{"compound": "(010) monoclinic Bi2MnMgS4Cl2 surface", "space_group": "C2/m", "system": "5.7 Å film", "method": "r²SCAN", "remark": "not the ground state", "electron affinity [eV]": 4.39}
{"compound": "TiGeTe6", "space_group": "C2/m", "system": "sheet, 2 layers", "method": "rev-vdW-DF2", "electron affinity [eV]": 4.59}
{"compound": "rhombohedral SnMgSi2O6", "space_group": "R3", "system": "2D sheet, 1 layer", "method": "PBEsol+D3(BJ)", "remark": "doubtful", "electron affinity [eV]": 0.88}
{"compound": "(11-20) rhombohedral AuRbCsCl surface", "space_group": "R3m", "system": "12.0 Å film", "method": "r²SCAN", "electron affinity [eV]": 1.59}
{"compound": "rhombohedral cadmium sulphide (CdS)", "space_group": "R3m", "system": "(11-20) facet, 8.2 Å film", "method": "MS2", "electron affinity [eV]": 4.07, "expt.": "CdS (P63mc): electron affinity = 4.8 eV (single crystal, photoemission)"}
{"compound": "triclinic AgBSe2", "space_group": "P-1", "system": "2D sheet, 2 layers", "method": "rVV10", "electron affinity [eV]": 4.41}
{"compound": "Bi2O3", "space_group": "Pbcn", "system": "(010) surface, 7.8 Å film", "method": "r²SCAN", "electron affinity [eV]": 2.04}
{"compound": "(010) monoclinic TaLaN2O surface", "space_group": "P21/m", "system": "3.9 Å film", "method": "TM", "electron affinity [eV]": 1.65}
{"compound": "(11-20) trigonal Ce2N2Se surface", "space_group": "P-3m1", "system": "5.8 Å film", "method": "HSE06", "electron affinity [eV]": 2.57}
{"compound": "B4NP2As", "space_group": "Cm", "system": "(010) surface, 6.1 Å film", "method": "TM", "electron affinity [eV]": 4.44}
{"compound": "(11-20) rhombohedral SnPb4S2Se3 surface", "space_group": "R-3m", "system": "6.4 Å film", "method": "PBEsol", "electron affinity [eV]": 3.98}
{"compound": "(010) triclinic AuSbS2 surface", "space_group": "P-1", "system": "11.6 Å film", "method": "r²SCAN", "electron affinity [eV]": 4.39}
{"compound": "(11-20) rhombohedral Zn2Hg2CdSe5 surface", "space_group": "R3m", "system": "8.4 Å film", "method": "PBEsol", "electron affinity [eV]": 4.47}
{"compound": "monoclinic AuPS2", "space_group": "Pm", "system": "2D sheet, 2 layers", "method": "rev-vdW-DF2", "remark": "doubtful", "electron affinity [eV]": 4.30}
{"compound": "(11-20) trigonal PbGaIO6 surface", "space_group": "P312", "system": "10.3 Å film", "method": "PBEsol", "electron affinity [eV]": 5.37}
{"compound": "rhombohedral ScGeBiTe4", "space_group": "R3m", "system": "2D sheet, 1 layer", "method": "SCAN", "remark": "doubtful", "electron affinity [eV]": 5.05}
{"compound": "orthorhombic GaSBr", "space_group": "Pmn21", "system": "2D sheet, 2 layers", "method": "LDA", "electron affinity [eV]": 4.09}
{"compound": "InGaTe2", "space_group": "P-3m1", "system": "sheet, 2 layers", "method": "r2SCAN+D3(BJ)", "electron affinity [eV]": 3.92}
{"compound": "(010) monoclinic Hg5BeTe6 surface", "space_group": "Cm", "system": "20.2 Å film", "method": "SCAN", "electron affinity [eV]": 4.65}
{"compound": "Cs2MnBr6", "system": "(111) film, about 12 Å thick (on the ordered crystal's own axes), with Tl for the outermost Cs", "method": "r²SCAN", "electron affinity [eV]": 6.08}
{"compound": "Ge5Si", "space_group": "P21", "system": "(001) surface, 11.8 Å film, hydrogen-capped", "method": "HSE12", "electron affinity [eV]": 3.44}
{"compound": "NaAlPo2", "space_group": "I4/mcm", "system": "(101) surface, 5.3 Å film", "method": "HSE06", "electron affinity [eV]": 2.74}
{"compound": "(001) tetragonal HgP2 surface", "space_group": "P43212", "system": "14.7 Å film", "method": "LDA", "electron affinity [eV]": 3.47}
{"compound": "(100) tetragonal Hg3BeS4 surface", "space_group": "I-42m", "system": "11.2 Å film", "method": "r2SCAN+D3(BJ)", "electron affinity [eV]": 5.48}
{"compound": "(10-10) B8 barium oxide surface", "system": "16.2 Å film", "method": "PBEsol", "electron affinity [eV]": 0.80, "expt.": "BaO (Fm-3m): electron affinity = 0.6 eV (approximate, oxide cathode, photoemission and absorption thresholds)"}
{"compound": "HgTeCl", "space_group": "P-1", "system": "sheet, 3 layers", "method": "r2SCAN+D3(BJ)+SOC", "electron affinity [eV]": 4.41}
{"compound": "LaI3", "space_group": "Cmcm", "system": "sheet, 3 layers", "method": "TASK", "electron affinity [eV]": 3.33}
{"compound": "(100) tetragonal AlInCu2Se4 surface", "space_group": "I-42m", "system": "14.2 Å film", "method": "vdW-DF2", "electron affinity [eV]": 4.51}
{"compound": "16H polytype of CdI2", "space_group": "P63mc", "system": "sheet, 2 layers", "method": "HSE06+D3", "electron affinity [eV]": 3.59}
{"compound": "(11-20) trigonal GaYN2 surface", "space_group": "P3m1", "system": "7.0 Å film", "method": "r²SCAN", "electron affinity [eV]": 2.00}
{"compound": "Pb5SnTe6", "space_group": "C2/m", "system": "(010) surface, 20.4 Å film", "method": "r²SCAN", "electron affinity [eV]": 3.92}
{"compound": "(100) orthorhombic CdMgSSe surface", "space_group": "Pmn21", "system": "6.2 Å film", "method": "LDA", "electron affinity [eV]": 3.92}